Simulation summary

Task: estimate the HSE03 result for WCu3 (Pm-3m, cubic).
Answer: calculated energy gap 0.0 eV

In the lab, ScCu2In (Fm-3m) shows a volume of 16.09 Å³/atom (diffraction).
Q: What does HSE06 give for Heusler ScCu2In?
A: The V/N is 16 Å³ per atom.

Experimentally, SrAuSb (P63/mmc) has a volume of 27.40 Å³/atom (diffraction).
Q: What does PBEsol give for SrAuSb (P-6m2)?
A: The V/N is 28 Å³ per atom.

Task: estimate the HSE06 result for Co2STe (P-4m2, tetragonal).
Answer: E_form 0.0 eV per atom